Computed values

Compound	Symmetry	Method	Remark	Result	experiment
Cd(OH)2	P-3m1, no. 164	HSE06	-	computed smallest valence-to-conduction band separation at the same k-point 3.83 eV	-
Sm4MnFe3O12	P21/c	HSE06	-	ΔE_f -2.74 eV per atom	-
NaVN2	R-3m, no. 166	r2SCAN	-	bulk elastic modulus 159 GPa	-
Ti5SnS4	R-3m, no. 166	PBE	-	computed E_g 0.00 eV	-
U3TiSb5	P63/mcm, no. 193	PBE	-	magnetic moment per atom 0.87 μB/atom	-
Cs3Cd2ZnAs3	P-62m, no. 189	HSEsol	-	computed smallest valence-to-conduction band separation at the same k-point 0.74 eV; density 5.19 g/cc	-
MnAl2O4	I-4, no. 82	r2SCAN	-	magnetic moment per atom 0.00 μB/atom	-
tetragonal beta-Bi2O3	-	r2SCAN	-	density 8.91 g/cc; energy relative to competing phases 8 meV/atom; energy of cohesion 3.89 eV per atom	density = 9.14 g/cm³ (β, tetragonal); Bi2O3 (P21/c): cohesive energy = 1735.6 kJ/mol (298.15 K, enthalpy of atomisation at 298 K)
Ba2Ni5O10Br2	P-1, no. 2	r²SCAN+rVV10	-	V/N 16.9 Å3/atom	-
monoclinic Li2ZrO3	C2/c	HSE06	-	computed E_g 5.60 eV	smallest direct gap = 5.5 eV (powder, UV-vis diffuse reflectance)
vacancy-ordered double perovskite Cs2HfBr6	-	r2SCAN	-	r2SCAN-calculated ε_inf 3.30	-
BaLa2ThO6	P-3m1	r2SCAN	-	magnetic moment per atom 0.00 μB/atom	-
BaB2O4	C2, no. 5	r2SCAN	-	magnetic moment per atom 0.00 μB/atom	-
CsGaSe2	I-4m2	HSEsol	-	ΔE_f -1.03 eV per atom	-
RbPrO2	R-3m	HSE06	4f levels left out	computed E_g 4.77 eV	-
BiZrF7	Cmcm, no. 63	r2SCAN	-	magnetic moment per atom 0.00 μB/atom	-
CsRbCuP	P21/m, no. 11	r2SCAN	-	V/N 31.1 Å3/atom	-
Na3As	P63cm, no. 185	evGW0	-	computed E_g 1.22 eV	-
RuMoBr6	P42/m, no. 84	r²SCAN+rVV10	-	V/N 27.8 Å3/atom	-
HgWF6	R-3, no. 148	r2SCAN	-	ΔE_f -2.48 eV per atom	-
BeMnAlO4	Imma	r²SCAN+U	-	density 4.21 g/cc; energy relative to competing phases 126 meV/atom	-
Be4In5Ir3S16	P-1, no. 2	HSE06	-	ΔE_f -0.79 eV per atom	-
LuAuGe	P63mc, no. 186	PBE	-	V/N 20.4 Å3/atom	volume = 19.68 Å³/atom (diffraction)
KMnFeS3	C2221, no. 20	r2SCAN	-	ΔE_f -0.81 eV per atom	-